Simulation summary

cubic BaSnO3 (Pm-3m) was studied in GW (G0W0 from PBEsol), where its theoretical VBM–CBM gap equals 2.09 eV. When it is measured, the band gap is 3.1 eV (perovskite).
Within HSE06, ZnHgSTe (Pmm2) is found to have a theoretical VBM–CBM gap of 0.62 eV.
Within r2SCAN, Ag3Bi (Pmm2) is found to have a theoretical VBM–CBM gap of 0.00 eV.
MnIrSi (Pnma) (fixed MnCoSi cell) was studied in PBEsol, where its theoretical VBM–CBM gap equals 0.00 eV.
ordered MoS0.25Se1.75 (Pm) (-1% [100] uniaxial strain) was studied in rVV10, where its theoretical VBM–CBM gap equals 0.78 eV.
Within PBEsol, C-type Lu2Si2O7 is found to have a theoretical VBM–CBM gap of 4.65 eV. When it is measured, the optical gap is 7.15 eV (10 K, exciton peak in synchrotron VUV luminescence excitation).
Within r2SCAN, fcc Pd (at 3 GPa) is found to have a theoretical VBM–CBM gap of 0.00 eV. In the lab, Pd (Fm-3m) at ambient pressure shows a band gap of 0 eV (a metal, no gap).
Within PBEsol+D3(BJ), In2CuSn (C2/m) (at 2 GPa) is found to have a theoretical VBM–CBM gap of 0.00 eV.
Within HSE06@PBE, Na2HPO4 (P21) (+0.5% [010] uniaxial strain) is found to have a theoretical VBM–CBM gap of 6.82 eV.
ordered Mg0.5Zn0.5O (R-3m) (-4.5% equibiaxial strain in (0001)) was studied in HSE06@PBE, where its theoretical VBM–CBM gap equals 4.75 eV. As measured, Mg0.5Zn0.5O (alloy) has a band gap of 4.5 eV (film, metastable solid solution).
Within r2SCAN, Ba2ZrNbO6 (P4/mmm) (on the lattice of Sr2ZrNbO6) is found to have a theoretical VBM–CBM gap of 0.00 eV.
Within GW (G0W0 from PBE), beta-MgCl2 (P-3m1) (+0.5% biaxial strain in the (0001) plane) is found to have a theoretical VBM–CBM gap of 8.05 eV. Measurements on unstrained MgCl2 (R-3m) find a band gap of 9.2 eV.
Nb5WC3B3 (P3m1) (at 7.5 GPa) was studied in SCAN, where its theoretical VBM–CBM gap equals 0.00 eV.
β-GaN (-0.75% equibiaxial strain in (001)) was studied in HSE06@PBE, where its theoretical VBM–CBM gap equals 2.78 eV. In the lab, unstrained GaN (zincblende, F-43m) shows a band gap of 3.3 eV (0 K).
α-quartz SiO2 (+3% equibiaxial strain in (0001)) was studied in HSE06, where its theoretical VBM–CBM gap equals 7.29 eV. Experiment gives unstrained SiO2 (quartz, P3121) a band gap of 9.0 eV (approximate).
ordered WS0.5Se1.5 (P3m1) was studied in rSCAN, where its theoretical VBM–CBM gap equals 0.91 eV.
W3MoSe8 (Pmm2) (+0.8% uniaxial strain along [100]) was studied in HSE06@PBE, where its theoretical VBM–CBM gap equals 1.34 eV.
TiSiC2 (P3m1) (+2% equibiaxial strain in (0001)) was studied in LDA, where its theoretical VBM–CBM gap equals 0.79 eV.
Ge3S2Se (I4/mmm) was studied in LAK, where its theoretical VBM–CBM gap equals 0.54 eV.
SMoO6 (P4212) was studied in LDA, where its theoretical VBM–CBM gap equals 0.46 eV.
Within PBE+D3(BJ), Sn2GeSiO8 (Pm) (+3% equibiaxial strain in (001)) is found to have a theoretical VBM–CBM gap of 1.21 eV.
SnGe (F-43m) (at 4.5 GPa) was studied in PBE, where its theoretical VBM–CBM gap equals 0.00 eV.
ordered Cd0.2Mg0.8O (I-4m2) (+0.8% equibiaxial strain in (001)) was studied in B3LYP, where its theoretical VBM–CBM gap equals 3.76 eV.
ScInAlN3 (P3m1) (-0.75% [11-20] uniaxial strain) was studied in HSE06, where its theoretical VBM–CBM gap equals 2.45 eV.